First-principles data

## tetragonal NiPtFeMn (space group P4mm, no. 99), at 12 GPa
rSCAN results
remark: not the ground state; doubtful: the cell's symmetry or starting geometry may have kept it from a lower structure
net magnetic moment: 1.89 μB/atom

## tetragonal Ga<sub>4</sub>Mn<sub>3</sub>PdY<sub>2</sub> (space group P-4m2, no. 115)
AM05 results
net magnetic moment: 1.01 μB/atom

## orthorhombic MnNi<sub>3</sub>Fe<sub>4</sub> (space group Pmmm, no. 47)
DFT (PBEsol) results
remark: doubtful
net magnetic moment: 0.99 μB/atom

## orthorhombic AgCoRuV (space group Pmmm, no. 47)
DFT-LDA results
net magnetic moment: 0.20 μB/atom

## rhombohedral Ge<sub>2</sub>MnTe<sub>4</sub> (space group R-3m, no. 166), +1.5% biaxial strain in the (0001) plane
mBEEF results
net magnetic moment: 0.49 μB/atom

## cubic IrMnMoGe (space group F-43m, no. 216), -1% uniaxial strain along [001]
DFT-LDA results
net magnetic moment: 0.53 μB/atom

## tetragonal Ga<sub>4</sub>Fe<sub>5</sub>Mn (space group P4/mmm, no. 123), +3.38% shear strain between [100] and [001]
PBEsol+SOC results
net magnetic moment: 0.44 μB/atom

## Co3Cu4 (space group R3m)
DFT (PBEsol) results
net magnetic moment: 0.66 μB/atom

## tetragonal EuSe<sub>2</sub> (space group P4/nmm, no. 129)
PBEsol+SOC results
net magnetic moment: 2.10 μB/atom
measured: EuSe2 (tetragonal, I4/mcm): saturation moment per atom 2.333 μB (single crystal, in a saturating field, 2 K, isothermal magnetisation)

## tetragonal CoRu<sub>3</sub>WTi<sub>3</sub> (space group P4mm, no. 99)
MS-B86bl results
net magnetic moment: 0.25 μB/atom

## monoclinic VHfO<sub>4</sub> (space group C2/m, no. 12), +0.8% biaxial strain in the (001) plane
mBEEF results
net magnetic moment: 0.17 μB/atom

## tetragonal PdFe<sub>2</sub>B<sub>2</sub> (space group P4/mbm, no. 127)
HISS results
net magnetic moment: 1.17 μB/atom

## cubic Co<sub>3</sub>RhC (space group Pm-3m, no. 221)
r2SCAN+SOC results
net magnetic moment: 1.27 μB/atom

## monoclinic Ga<sub>3</sub>InFe<sub>2</sub>Se<sub>8</sub> (space group C2, no. 5), spins ferromagnetic
HSE06 hybrid DFT results
net magnetic moment: 0.57 μB/atom

## monoclinic ReMo<sub>4</sub>S<sub>9</sub>Te (space group Cm, no. 8), -0.8% biaxial strain in the (001) plane
rVV10 results
net magnetic moment: 0.03 μB/atom

## L12 Pd<sub>3</sub>Fe, -0.8% uniaxial strain along [110]
HISS results
remark: doubtful: the run may have ended in a false, metastable or unconverged electronic or spin state
net magnetic moment: 1.16 μB/atom
measured: unstrained Pd3Fe (Cu3Au type, Pm-3m): saturation moment per atom 1 μB (approximate value)